YSc₄N₅ (space group No. 164); r²SCAN; ΔE_f -2.09 eV/atom
MgTe (space group P-3m1); r²SCAN+rVV10; ΔE_f -0.60 eV/atom; vs observed: MgTe (P63mc): formation enthalpy = -208 kJ/mol (powder, tabulated experimental enthalpy)
LaSc₃Si₃ (space group No. 71); r²SCAN; ΔE_f -0.66 eV/atom
Na₂La₂Sb₂O (space group No. 139); r²SCAN; ΔE_f -1.51 eV/atom
FePd₂Au (space group No. 139); r²SCAN; ΔE_f -0.14 eV/atom
Cu₃WSe₅ (space group No. 147); r²SCAN+rVV10; ΔE_f -0.29 eV/atom
Sn₂VO₃(BO₃) (space group No. 2); r²SCAN+rVV10; ΔE_f -2.20 eV/atom
LiAt (lithium astatide) (space group No. 216); r²SCAN+rVV10; ΔE_f -1.14 eV/atom
CuAuCrO₅ (space group No. 2); r²SCAN+U; ΔE_f -1.03 eV/atom
PtHf₂S₅ (space group No. 12); r²SCAN+rVV10; ΔE_f -1.38 eV/atom
BiCuInSe₄ (space group No. 12); r²SCAN+rVV10; ΔE_f -0.43 eV/atom
ScB₃O₆ (space group No. 146); r²SCAN; ΔE_f -2.71 eV/atom
BaSnRuO₅ (space group No. 160); r²SCAN; ΔE_f -1.94 eV/atom
TiVN2 (space group P63/mmc); r²SCAN; ΔE_f -1.60 eV/atom
Ga₂SnVO₄ (space group No. 2); r²SCAN+U+rVV10; ΔE_f -1.89 eV/atom
FePt₂ (space group No. 139); r²SCAN; ΔE_f -0.31 eV/atom
fluorite-type cobalt disilicide; r²SCAN; ΔE_f -0.40 eV/atom; vs observed: formation enthalpy = -24.6 kcal/mol (298 K)
Y₂TaO₅ (space group No. 8); r²SCAN; ΔE_f -3.52 eV/atom
Hf₃MoN₆ (space group No. 36); r²SCAN; ΔE_f -1.39 eV/atom
Al₄Ru₃O₁₂ (space group No. 14); r²SCAN; ΔE_f -2.28 eV/atom
Mn₂Ir (space group No. 65); r²SCAN; ΔE_f -0.42 eV/atom
PbZr₃O₂ (space group No. 7); r²SCAN+rVV10; ΔE_f -2.02 eV/atom
ZrPt₃Si (space group No. 63); r²SCAN; ΔE_f -0.97 eV/atom
Mn2OF2 (space group C2/c); r²SCAN+U; ΔE_f -2.50 eV/atom
NiGe₆ (space group No. 164); r²SCAN; ΔE_f 0.03 eV/atom
VPd2Ge3 (space group Pnma), no spin; r²SCAN; ΔE_f -0.31 eV/atom
NbFeCo (space group No. 74); r²SCAN; ΔE_f -0.05 eV/atom
SbI (antimony monoiodide) (space group No. 11), non-spin-polarized; r²SCAN+rVV10; ΔE_f -0.16 eV/atom
NiSbO3 (space group R-3); r²SCAN+U; ΔE_f -1.24 eV/atom
Cu₂SnPS₄F (space group No. 4); r²SCAN+rVV10; ΔE_f -0.69 eV/atom
cementite-type Pd₃Si, non-spin-polarized; r²SCAN; ΔE_f -0.61 eV/atom; vs observed: Pd3Si (Pnma): formation enthalpy = -252.3 kJ/mol
MgMnO₂ (space group No. 122); r²SCAN+U; ΔE_f -2.44 eV/atom